| Compound | Case | Functional | Result | experiment |
|---|---|---|---|---|
| NbO-type WN | spin-orbit: if heavy | the Boltzmann equation for a metal (r²SCAN, scaled by Ziman's formula, with PBEsol's spin-orbit correction) | phonon contribution to the resistivity at 77 K from Ziman's formula with the r2SCAN functional and any spin-orbit coupling (SOC) correction 3.10 μΩ·cm | - |
| tetragonal PdS | - | hybrid DFT (HSE06) | average volume per atom 17.2 Å^3/atom | volume 17.08 Å³/atom (diffraction) |